Crystal; Space group; Case; Theory; Remark; Result; measured
Ni₄Ag₅Sn₃; P3m1, no. 156; -; PBEsol+SOC; -; DOS within ~0.4 eV of E_F 0.529 states/eV per atom; -
PtSSe; P1̄, no. 2; -; GGA-PBE; -; DOS within ~0.4 eV of E_F 0.193 states/eV per atom; -
GeCO4; P4/nbm; -; GGA-PBE; doubtful: the average over energy may be far from the value at the Fermi level itself, and can even change the other way; DOS within ~0.4 eV of E_F 0.425 states/eV per atom; -
NbWO₄; Pmn2₁, no. 31; -; r²SCAN; -; DOS within ~0.4 eV of E_F 0.391 states/eV per atom; -
AlInB2Sb4; P-4m2; -2% biaxial strain in the (110) plane; r²SCAN; -; DOS within ~0.4 eV of E_F 0.087 states/eV per atom; -
MgAl₂; Fmmm, no. 69; -; PBE+D3(BJ); -; DOS within ~0.4 eV of E_F 0.392 states/eV per atom; -
TiTa₂NbO₈; C2/m, no. 12; on the lattice of TiV2NbO8; r²SCAN; -; DOS within ~0.4 eV of E_F 0.520 states/eV per atom; -
AuInBr₄; R3̄m, no. 166; -; r²SCAN; -; DOS within ~0.4 eV of E_F 0.921 states/eV per atom; -
Mo2CrN3; Cmc21; +2.4% biaxial strain in the (001) plane, other dimensions held; LDA; -; DOS within ~0.4 eV of E_F 0.662 states/eV per atom; -
ordered Ta₁.₆Nb₀.₄Ge; C2/m, no. 12; -; GGA-PBEsol; doubtful: the cells may differ in a second way, such as a distortion that only some of them made, so their differences needn't come from the stated change; DOS within ~0.4 eV of E_F 0.502 states/eV per atom; -
copper peroxide (CuO₂); Fd3̄m, no. 227; at 4 GPa; GGA-PBE; -; "DOS within ~0.4 eV of E_F 0.778 states/eV per atom; spin polarisation of the electronic states near the Fermi level 62.19 %; largest single-site spin moment (m_max) 0.335 μ_B"; -
LiNi₆P₄; P6̄m2, no. 187; -; LDA; -; DOS within ~0.4 eV of E_F 0.485 states/eV per atom; -
cubic SrVO₃; -; spins alternating (110) planes; GGA-PBE; -; "DOS within ~0.4 eV of E_F 0.343 states/eV per atom; energy relative to the ferromagnetically initialized configuration -4.50 meV per V atom"; -
ordered W₀.₂₅Mo₀.₇₅N; P6₃mc, no. 186; -2% biaxial strain in the (0001) plane; GGA-PBEsol; -; "DOS within ~0.4 eV of E_F 0.420 states/eV per atom; E(ε) − E(0) 16.95 meV atom⁻¹; mean in-plane stress σ_∥ (positive = tensile) -14.61 GPa"; -
hexagonal Mg₂Ni; -; -; WC; -; DOS within ~0.4 eV of E_F 0.492 states/eV per atom; -
NbTa₂ReS₈; P3m1, no. 156; -; PBE+D3(BJ); -; DOS within ~0.4 eV of E_F 0.619 states/eV per atom; -
Ti₄Co₇Ge₆; Im3̄m, no. 229; -; WC; doubtful; DOS within ~0.4 eV of E_F 0.584 states/eV per atom; -
MnFeCoPt; Pmm2, no. 25; -; GGA-PBEsol; -; "DOS within ~0.4 eV of E_F 1.066 states/eV per atom; largest single-site spin moment (m_max) 2.609 μ_B"; -
CuMnSb; I4̄m2, no. 119; -4.5% uniaxial strain along [100]; LDA; -; "DOS within ~0.4 eV of E_F 0.478 states/eV per atom; largest single-site spin moment (m_max) 3.662 μ_B"; unstrained CuMnSb (F-43m): ordered moment = 3.8 μB (single crystal, for Mn, single-crystal neutron diffraction at low temperature)
HfMoS5; Pmn21; -; GGA-PBEsol; -; DOS within ~0.4 eV of E_F 0.434 states/eV per atom; -
LiMn₄O₈; R3̄m, no. 166; +2% uniaxial strain along [0001]; LDA; doubtful; "DOS within ~0.4 eV of E_F 0.320 states/eV per atom; spin polarisation of the electronic states near the Fermi level -97.70 %"; -
Nb₃MoO₈; C222, no. 21; -; BLYP; -; DOS within ~0.4 eV of E_F 0.176 states/eV per atom; -
Pb6C5; C2/m; -; GGA-PBEsol; -; DOS within ~0.4 eV of E_F 0.433 states/eV per atom; -
hexagonal Laves phase HfAl₂; -; -0.8% biaxial strain in the (0001) plane; r²SCAN+rVV10; -; DOS within ~0.4 eV of E_F 0.303 states/eV per atom; -
AlB5P6; Amm2; -; rev-vdW-DF2; -; DOS within ~0.4 eV of E_F 0.063 states/eV per atom; -
NbTi₃O₈; Pmm2, no. 25; +6.75% shear strain between [010] and [100]; GGA-PBEsol; doubtful; DOS within ~0.4 eV of E_F 0.319 states/eV per atom; -
ordered Ba₀.₇₅Ca₀.₂₅Si₂; Cmmm, no. 65; -; GGA-PBEsol; -; DOS within ~0.4 eV of E_F 0.506 states/eV per atom; -
ZrTa₂C₃; C2/m, no. 12; C2/m order with 50% unlike pairs; WC; -; DOS within ~0.4 eV of E_F 0.295 states/eV per atom; -
divanadium hydride (V₂H); I4₁/amd, no. 141; -; RPBE; -; DOS within ~0.4 eV of E_F 0.714 states/eV per atom; -
Fe₆Co₆PtNi; P4mm, no. 99; +0.5% biaxial strain in the (100) plane; r²SCAN; -; "DOS within ~0.4 eV of E_F 0.546 states/eV per atom; spin polarisation of the electronic states near the Fermi level -51.50 %; largest single-site spin moment (m_max) 3.124 μ_B"; -
ordered Hf₀.₅Ti₀.₅VO₄; C222, no. 21; -1.5% biaxial strain in the (010) plane; GGA-PBEsol; -; "DOS within ~0.4 eV of E_F 0.420 states/eV per atom; spin polarisation of the electronic states near the Fermi level 89.48 %; largest single-site spin moment (m_max) 0.962 μ_B; E(ε) − E(0) 4.980 meV atom⁻¹; mean in-plane stress σ_∥ (positive = tensile) -4.352 GPa"; -
NbMo₃S₄Se₄; Pm, no. 6; -; PBE+D3(BJ); -; DOS within ~0.4 eV of E_F 0.244 states/eV per atom; -